Simulation summary

crystal  symmetry  system  functional  remark  result  lab value
InNa₃I₂Cl₄  P1̄, #2  under biaxial strain of +3% in the (001) plane, other dimensions fixed  DD-r²SCANH  -  calculated smallest direct gap 4.704 eV  -
AuYTe₂  R3̄m, #166  -  PET-OMat-S (machine-learned potential)  -  volume 38 Å³/atom  -
In5AlP6  R3  -  GGA-PBEsol  doubtful: two programs disagree under PBEsol  formation energy -0.3 eV/atom  -
ordered Ba₀.₅Ca₀.₅As  P6̄m2, #187  uniaxial [11̄00] strain of -2%  HSE  -  volume 31 Å³/atom  -
GaIn₂P₃  I4̄m2, #119  under biaxial strain of -1.5% in the (001) plane  GGA-PBEsol  -  lowest optical phonon at the zone centre (negative if imaginary) 59.69 cm⁻¹; mean lattice thermal conductivity at 300 K 37.92 W/(m K); lattice thermal conductivity across the c axis at 300 K 41.17 W/(m K); mean lattice thermal conductivity at 300 K with a single isotope of each element 38.83 W/(m K)  -
SnPbS2  R-3m  -  r²SCAN  -  formation energy -0.5 eV/atom  -
Ruddlesden–Popper Ta₂SrK₂O₇  -  external pressure of 9 GPa  r²SCAN+SOC  -  volume 13 Å³/atom  Ta2SrK2O7 (I4/mmm) at ambient pressure: volume = 14.42 Å³/atom (diffraction)
ordered Mg₀.₂₅Zn₀.₇₅S₀.₂₅Se₀.₇₅  Pmm2, #25  -  r²SCAN  -  volume 23 Å³/atom  -
CsGeSbCl6  P312  on the lattice of CsGeSbBr6  r²SCAN  without LO-TO splitting  highest zone-center phonon frequency 232 cm-1  -
ScLuAsTe  R3m, #160  -  GGA-PBEsol  without LO-TO splitting  highest zone-center phonon frequency 248 cm-1  -
ordered Mg₀.₂Cd₀.₂Hg₀.₆S  R3m, #160  under biaxial strain of -4.5% in the (101̄0) plane  PET-MAD-S 1.6 (machine-learned potential)  without LO-TO splitting  highest zone-center phonon frequency 374 cm-1  -
BeGeN2  I-42d  -  PBEsol on HSE06 bands + spin-orbit coupling  doubtful  hole mobility at 300 K (along c) 104.5 cm²/(V s)  -
AlMn  Pm3̄m, #221  under biaxial strain of +0.8% in the (110) plane  optPBE-vdW  -  lowest optical phonon at the zone centre (negative if imaginary) 311.8 cm⁻¹  -
AlGaInN₃  P3m1, #156  -  r²SCANh  -  calculated band gap 1.9 eV  -
Zr2ZnAl  I4/mmm  -  r²SCAN  -  volume 19 Å³/atom  -
AlBaP₂O₈  P3̄m1, #164  -  LDA  -  volume 13 Å³/atom  -